First-principles data

According to GGA-PBEsol, the (10-11) surface of BaCd2Sb2 (P-3m1) (7.3-Å-thick slab) has a surface energy per unit area of 0.32 J/m2.
According to GGA-PBE, a freestanding sheet of SiSeS has a formation enthalpy of -0.55 eV per atom.
At the HSE level, SiC (Cmc21) (biaxially strained by +2% in the (11-20) plane) shows a calculated largest gap near EF of 2.954 eV and a calculated energy of the lowest unoccupied state relative to the highest occupied state of 2.954 eV. When unstrained SiC (4-layer polytype, P63mc) is measured, the band gap is 3.27 eV (optical).
At the PBE0@PBE level, the (001) surface of rutile MgF2 (P42/mnm) (7.7-Å-thick slab) shows a calculated electronic band gap of 8.85 eV. In experiments on bulk MgF2 (P42/mnm), the band gap is 12.4 eV (reflectance).
At the GGA-PBEsol level, the (100) surface of ordered Sn0.5Si0.5O2 (I-4) (10.5-Å-thick slab) shows a surface energy per unit area of 0.62 J/m2.
According to LDA, the (11-20) surface of SnGeSSe (R3m) (8.0-Å-thick slab) has an electron affinity χ of 4.10 eV.
According to MS2, a freestanding sheet of CdI2-type SnSe2 (2-layer-thick film) has an electron affinity χ of 5.17 eV. As measured, SnSe2 (P-3m1) has an electron affinity of 5.18 eV (n-type).
According to GGA-PBE, the (010) surface of NaLiO8Cl2 (Amm2) (6.8-Å-thick slab) has a surface energy per unit area of 0.08 J/m2.
At the EAM (force field) level, the (110) surface of Ti2MoAl (Fm-3m) (4.4-Å-thick slab) shows a surface energy per unit area of 1.36 J/m2.
According to WC, V_O[0] (site 4 of 5) in Pb2TiSnO6 (Amm2) (30-atom supercell, referenced to the pure elements) (remark: doubtful: it includes the strain energy of another functional's geometry) has an E_f of 3.00 eV.
According to LDA, Ti_Nb in TaNbAsP (Imm2) (with 11.1% titanium) has a near-Fermi-level density of states (DOS, window half-width ≈ 0.4 eV) of 0.253 states/eV per atom.
At the AM05 level, Sc_Ti in Li4TiO4 (Cmcm) (site fraction 1/4) (remark: doubtful: it includes the strain energy of another functional's geometry) shows a substitution energy of 2.88 eV.
According to GGA-PBEsol, the (010) surface of CoFe (Cmmm) (6.0-Å-thick slab) has a net magnetic moment μ of 2.23 μB per atom.
At the GGA-PBEsol level, In_Cr in Li2Cr3TeO8 (R-3m) (site fraction 1/6) shows a net spin magnetisation per cell of 13 Bohr magnetons and a max. atomic spin moment ms of 2.668 Bohr magnetons.
According to GGA-PBEsol, the (110) surface of Sn2F3I (Cmcm) (8.1-Å-thick slab) has an ionization potential (IP) of 5.52 eV.
At the GGA-PBE level, Ga5N4As (Cm) shows an average distance between N and its 4 nearest neighbours of 2.011 Å.
At the GGA-PBE level, the (11-20) surface of Al3As2Sb (P3m1) (10.3-Å-thick slab) shows a surface energy per unit area of 0.58 J/m2.
According to LDA, ScLaBiFeO6 (R3) (remark: not the ground state) has a max. atomic spin moment ms of 4.067 Bohr magnetons.
According to PBE+D3(BJ), V_Sr[0] in SrCu4As2 (R-3m) (28-atom supercell, referenced to the pure elements) (remark: doubtful: it includes the strain energy of another functional's geometry) has an E_f of 3.32 eV.
At the GGA-PBEsol level, the (010) surface of Pt5NiGe3Si (Amm2) (6.9-Å-thick slab) shows a calculated electronic band gap of 0.00 eV.
At the GGA-PBE level, V_Pd[0] in PtPdGeSi (Pmn21) (32-atom supercell, referenced to the pure elements) (remark: doubtful: it includes the strain energy of another functional's geometry) shows an E_f of 0.92 eV.
At the GGA-PBEsol level, V_As[0] (3-fold site) in GaB2As3 (Cm) (30-atom supercell, referenced to the pure elements) (remark: doubtful: it includes the strain energy of another functional's geometry) shows an E_f of 2.29 eV.
At the GGA-PBE level, the (010) surface of Li2TaNbO6 (Amm2) (13.1-Å-thick slab) shows an electron affinity χ of 4.36 eV.
According to SevenNet-0 (machine-learned potential), Ga3PO7 (R3m) has a V/N of 11.5 Å3/atom. Measurements on Ga3PO7 (R3m) find a volume of 11.06 Å³/atom (293 K, diffraction).
At the GGA-PBE level, open-framework Si (Si24) shows an a-axis lattice constant of 3.857 Å, a lattice parameter b of 10.76 Å and a unit cell dimension c of 12.76 Å. In the lab, Si (Cmcm) shows a = 3.815, b = 10.684, c = 12.628 Å (single crystal, 100 K, single-crystal X-ray diffraction, on the paper's own axes).
At the rev-vdW-DF2 level, In2PSb (R-3m) shows a near-Fermi-level density of states (DOS, window half-width ≈ 0.2 eV) of 0.501 states/eV per atom and an average electron speed at the Fermi level of 7.677 10⁵ m/s.
At the GGA-PBEsol level, the (001) surface of ReSTe (F-43m) (5.0-Å-thick slab) shows a mean nearest-neighbour (NN) spacing of 2.445 Å, a film thickness (nucleus to nucleus) of 3.314 Å and a smallest interatomic separation of 2.297 Å.
According to GGA-PBE, the (100) surface of TiMo (Cmmm) (4.8-Å-thick slab) has a mean nearest-neighbour (NN) spacing of 2.583 Å, a film thickness (nucleus to nucleus) of 3.015 Å and a smallest interatomic separation of 2.541 Å.
At the GGA-PBEsol level, a sheet of AlFeP2S6 shows a formation enthalpy of -0.43 eV per atom.
At the PET-OMAD-S (machine-learned potential) level, the (110) surface of TaW3 (Fm-3m) (4.5-Å-thick slab) shows a surface energy per unit area of 3.21 J/m2.
At the HSE06@PBE level, Te_I (4-fold site) in CsI3 (Pnma) (site fraction 1/24) shows a calculated largest gap near EF of 1.215 eV, a calculated energy of the lowest unoccupied state relative to the highest occupied state of 0.919 eV, a net spin magnetisation per cell of 1 Bohr magnetons and a max. atomic spin moment ms of 0.154 Bohr magnetons. When undoped CsI3 (Pnma) is measured, the band gap is 1.79 eV (single crystal).
According to HSE, the (110) surface of MgAgAs-type TiPtGe (6.3-Å-thick slab) has an E_vac − EF of 4.32 eV.